Simulation summary

When Kr [Fm3̄m] (at 6 GPa) is calculated with r2SCAN+D3(BJ), the average volume per atom is 30.1 Å3/atom.
When MgTiCl₆ (magnesium titanium chloride) [P3] is calculated with PBEsol, the average volume per atom is 23.0 Å3/atom.
When CuZrF₆ (copper zirconium fluoride) [I4/m] is calculated with r2SCAN, the average volume per atom is 15.7 Å3/atom.
We ran PBEsol on intermetallic Sr₄PdCu₃ [Pmm2] and found that its average volume per atom is 26.9 Å3/atom.
When intermetallic Ta₇Ag₆ [R3̄m] is calculated with N12, the average volume per atom is 17.3 Å3/atom.
We ran PBEsol on Co2In3 [P-3m1] and found that its average volume per atom is 17.1 Å3/atom.
We ran PBEsol on InAl3As4 [Pc] and found that its average volume per atom is 24.1 Å3/atom.
When V3Nb2 [R-3m] is calculated with r2SCAN, the average volume per atom is 15.2 Å3/atom.
We ran r2SCAN+rVV10 on intermetallic RhNiCu₃Al₅ [P4mm] and found that its average volume per atom is 12.7 Å3/atom.
When intermetallic MnRhCoAl [F4̄3m] is calculated with LDA, the average volume per atom is 11.9 Å3/atom.
When C₃H₁₂TlN [R3m] (at 3 GPa) is calculated with r2SCAN+D3(BJ), the average volume per atom is 8.5 Å3/atom.
We ran PBEsol on Mg₂ZrMnN₄ (magnesium zirconium manganese nitride) [P2/m] and found that its average volume per atom is 10.2 Å3/atom.
We ran LDA on Fe3Ge [Pm-3m] (+1% uniaxial strain along [001]) and found that its average volume per atom is 11.1 Å3/atom. Experimentally, unstrained Fe3Ge (P63/mmc) has a volume of 12.21 Å³/atom (diffraction).
When Na2SrSe2 [P-3m1] is calculated with HSE06, the average volume per atom is 27.8 Å3/atom.
When L12 Pd₃Sn is calculated with PET-OMat-S (machine-learned potential), the average volume per atom is 16.5 Å3/atom. Experiment gives it a volume of 15.71 Å³/atom (diffraction).
We ran PBEsol on Li₂CdSi (lithium cadmium silicide) [F4̄3m] and found that its average volume per atom is 15.6 Å3/atom.
When Fe2WCSn [P4/mmm] (-1% biaxial strain in the (001) plane) is calculated with LDA (remark: doubtful), the average volume per atom is 12.0 Å3/atom.
We ran r2SCAN on intermetallic MgMoIr₂ [P4/mmm] and found that its average volume per atom is 14.9 Å3/atom.
When Ru2Te [P63/mmc] is calculated with PBEsol, the average volume per atom is 17.3 Å3/atom.
We ran PBEsol on TeSe3O [P1] (+4.5% uniaxial strain along [010]) and found that its average volume per atom is 24.7 Å3/atom.
When Cu₂ZnGeS₂Te₂ [C2] (biaxially strained by +1.2% in the (001) plane) is calculated with PBEsol, the average volume per atom is 22.3 Å3/atom.
We ran r2SCAN on MnRhNiIn [Pmmm] and found that its average volume per atom is 14.6 Å3/atom.
When intermetallic Ir₃Rh [I4/mmm] is calculated with r2SCAN, the average volume per atom is 14.1 Å3/atom.
We ran HSE06 on intermetallic CdCrRh₂ [P4/mmm] (remark: doubtful: a missing or small moment may come from starting with too little spin, or none) and found that its average volume per atom is 14.2 Å3/atom.
We ran HISS on intermetallic Nb₆MnTl [Pm3̄] and found that its average volume per atom is 17.2 Å3/atom.
We ran rev-vdW-DF2 on Zr3Te4 [R-3m] and found that its average volume per atom is 27.2 Å3/atom.
When intermetallic Mg₆SnAl [P4/mmm] is calculated with SevenNet-0 (machine-learned potential), the average volume per atom is 21.9 Å3/atom.
We ran rSCAN on β-HgS [F4̄3m] (-1.2% strain applied along the [111] axis) and found that its average volume per atom is 26.1 Å3/atom. As measured, unstrained HgS (F-43m) has a volume of 25.05 Å³/atom (diffraction).
We ran optPBE-vdW on intermetallic BaIn₆Pb₂ [P4/mmm] and found that its average volume per atom is 32.2 Å3/atom.
We ran HSE12s on Ta₂GaC (tantalum gallium carbide) [R3̄m] and found that its average volume per atom is 14.3 Å3/atom.
We ran r2SCAN on Na₄C₄P₃N [Amm2] and found that its average volume per atom is 20.9 Å3/atom.
When Cu₄Si (copper silicide) [I4/m] (-0.5% strain applied along the [110] axis) is calculated with r2SCAN+D3(BJ)-ATM, the average volume per atom is 11.4 Å3/atom.